First-principles data

Compound; Symmetry; System; Method; Remark; Result; experiment
TiPtPd2Si4; Pm; at 10 GPa; DFT (LDA); -; DOS near EF (about ±0.2 eV) 0.420 states/eV per atom; -
ordered Si0.5Ge0.5; P63/mmc; -; GFN1-xTB (tight binding); -; "DOS near EF (about ±0.2 eV) 0.501 states/eV per atom; avg. Fermi velocity vF 6.367 10⁵ m/s; total energy with respect to the P3m1 structure 361.3 meV/atom"; -
Nb2CoFeS2; Pm; -; DFT (PBE); -; "DOS near EF (about ±0.2 eV) 0.874 states/eV per atom; spin polarization ratio near the Fermi energy -10.37 %; highest spin magnetic moment among all atomic sites 2.388 μB"; -
TiPtAl2; Pmn21; -; MS2; -; DOS near EF (about ±0.2 eV) 0.648 states/eV per atom; -
lanthanum iron oxide (LaFeO3); R-3c; at 8 GPa; DFT (PBEsol); -; "DOS near EF (about ±0.2 eV) 0.531 states/eV per atom; spin polarization ratio near the Fermi energy -65.67 %; highest spin magnetic moment among all atomic sites 2.390 μB"; LaFeO3 (orthorhombic perovskite, Pnma) at ambient pressure: ordered moment = 3.9 μB (for Fe)
VSiC2; P3m1; +1.6% biaxial strain in the (0001) plane, other dimensions held; DFT (PBEsol); -; "DOS near EF (about ±0.2 eV) 0.416 states/eV per atom; half-trace of the in-plane stress tensor (compression negative) 7.612 GPa"; -
Fe2MnPd3Ni2; Pmmm; -; DFT (LDA); not the ground state; "DOS near EF (about ±0.2 eV) 1.143 states/eV per atom; spin polarization ratio near the Fermi energy -1.35 %; highest spin magnetic moment among all atomic sites 2.577 μB"; -
TaNbP2; Pmm2; +5.4% shear strain between [001] and [010]; MS2; -; DOS near EF (about ±0.2 eV) 0.173 states/eV per atom; -
Co3Cu2; P-3m1; +3.6% uniaxial strain along [0001]; DFT (LDA); -; "DOS near EF (about ±0.2 eV) 0.711 states/eV per atom; spin polarization ratio near the Fermi energy -52.30 %; highest spin magnetic moment among all atomic sites 1.629 μB"; -
Ru3Sn2; R-3m; on the lattice of Fe3Sn2; DFT (PBEsol); -; DOS near EF (about ±0.2 eV) 0.984 states/eV per atom; -
RuFe4; Fmmm; +5.4% shear strain between [001] and [100]; DFT (PBEsol); -; "DOS near EF (about ±0.2 eV) 0.960 states/eV per atom; spin polarization ratio near the Fermi energy 13.64 %; highest spin magnetic moment among all atomic sites 2.371 μB; E_strain 14.95 meV/atom; shear stress component 7.631 GPa"; -
CoNiAl2; Pmm2; +1% uniaxial strain along [001], other dimensions held; DFT (PBE); -; "DOS near EF (about ±0.2 eV) 0.635 states/eV per atom; avg. Fermi velocity vF 3.064 10⁵ m/s; E_strain 0.981 meV/atom; axial stress under uniaxial loading (tensile positive) 2.597 GPa"; -
EuZn2Ge2; P4/nmm; +1.5% shear strain between [110] and [001]; DFT (PBE); doubtful; "DOS near EF (about ±0.2 eV) 0.481 states/eV per atom; spin polarization ratio near the Fermi energy 54.05 %"; -
LiSb2; Cmcm; +1.5% biaxial strain in the (100) plane; r²SCAN+D3(BJ); -; DOS near EF (about ±0.2 eV) 0.305 states/eV per atom; -
CaIn2Si2; P4mm; +1% biaxial strain in the (001) plane; revTPSS; doubtful; DOS near EF (about ±0.2 eV) 0.153 states/eV per atom; -
Ti3NbC4; P-43m; -; DFT (LDA); -; DOS near EF (about ±0.2 eV) 0.408 states/eV per atom; -
titanium monoaluminide (TiAl); Cmmm; -; DFT (r2SCAN); -; DOS near EF (about ±0.2 eV) 0.793 states/eV per atom; -
ZrCo3B2; P6/mmm; +1% uniaxial strain along [11-20]; DFT (PBE); -; "DOS near EF (about ±0.2 eV) 0.562 states/eV per atom; E_strain 0.817 meV/atom; axial stress under uniaxial loading (tensile positive) 2.814 GPa"; -
Pt2In3; P-3m1; -; DFT (PBEsol); -; "DOS near EF (about ±0.2 eV) 0.226 states/eV per atom; ħω_p (directional average) 5.230 eV; ab-plane unscreened plasma frequency 5.711 eV; ħω_p,c 4.100 eV; orientationally averaged ρλ figure of merit 18.37 10⁻¹⁶ Ω m²; ρλ figure of merit for basal-plane transport 15.67 10⁻¹⁶ Ω m²"; -
Pt2Mo-type VNi2; -; +4.5% uniaxial strain along [100]; DFT (r2SCAN); -; "DOS near EF (about ±0.2 eV) 0.831 states/eV per atom; avg. Fermi velocity vF 3.206 10⁵ m/s"; -
L10 iron platinum; P4/mmm; at 5 GPa; DFT (PBE); -; "DOS near EF (about ±0.2 eV) 0.649 states/eV per atom; avg. Fermi velocity vF 5.145 10⁵ m/s; spin polarization ratio near the Fermi energy -38.53 %; highest spin magnetic moment among all atomic sites 2.903 μB; ħω_p (directional average) 6.586 eV; ab-plane unscreened plasma frequency 6.836 eV"; FePt (P4/mmm): ordered moment = 2.8 μB (for Fe, by neutron diffraction, on a bulk sample)
BAlSb2; R3m; -; DFT (PBE); -; DOS near EF (about ±0.2 eV) 0.046 states/eV per atom; -
GeSiCSn; Cm; +1.5% biaxial strain in the (001) plane; DFT (r2SCAN); -; "DOS near EF (about ±0.2 eV) 0.256 states/eV per atom; E_strain 3.268 meV/atom; half-trace of the in-plane stress tensor (compression negative) 2.035 GPa"; -
B2 NiAl; Pm-3m; -; LAK; -; "DOS near EF (about ±0.2 eV) 0.433 states/eV per atom; avg. Fermi velocity vF 7.039 10⁵ m/s"; -
nickel (Ni); -; -; DFT (PBE); -; "DOS near EF (about ±0.2 eV) 1.626 states/eV per atom; avg. Fermi velocity vF 2.919 10⁵ m/s; spin polarization ratio near the Fermi energy -78.95 %; GH 95.82 GPa; VRH-averaged elastic modulus E 247.4 GPa; elastic stiffness constant C11 277.9 GPa"; shear modulus = 80 GPa, Young's modulus = 200 GPa (fcc, 298 K), C11 = 244 GPa (fcc, single crystal)
TiWZn6; P4/mmm; +3% biaxial strain in the (001) plane, other dimensions held; vdW-DF2; -; "DOS near EF (about ±0.2 eV) 0.447 states/eV per atom; E_strain 15.42 meV/atom; half-trace of the in-plane stress tensor (compression negative) 5.986 GPa"; -
WP; P-6m2; -; DFT (PBE); -; "DOS near EF (about ±0.2 eV) 0.395 states/eV per atom; avg. Fermi velocity vF 6.646 10⁵ m/s"; -
NiAs-type titanium(II) telluride; P63/mmc; -; MS2; -; "DOS near EF (about ±0.2 eV) 0.566 states/eV per atom; avg. Fermi velocity vF 2.595 10⁵ m/s"; -
RbN2; I4/mmm; +0.75% biaxial strain in the (100) plane; DFT (LDA); -; "DOS near EF (about ±0.2 eV) 0.556 states/eV per atom; avg. Fermi velocity vF 3.898 10⁵ m/s; E_strain 0.468 meV/atom; half-trace of the in-plane stress tensor (compression negative) 0.413 GPa"; -
SbB3N4; Pmm2; -; DFT (LDA); -; DOS near EF (about ±0.2 eV) 0.219 states/eV per atom; -
beta′-CuZn; -; at 10 GPa; DFT (PBE); -; "DOS near EF (about ±0.2 eV) 0.241 states/eV per atom; avg. Fermi velocity vF 13.56 10⁵ m/s; ħω_p (directional average) 9.814 eV; orientationally averaged ρλ figure of merit 6.975 10⁻¹⁶ Ω m²"; -
HfWCSi; R3m; -; rSCAN; -; "DOS near EF (about ±0.2 eV) 0.354 states/eV per atom; avg. Fermi velocity vF 4.072 10⁵ m/s"; -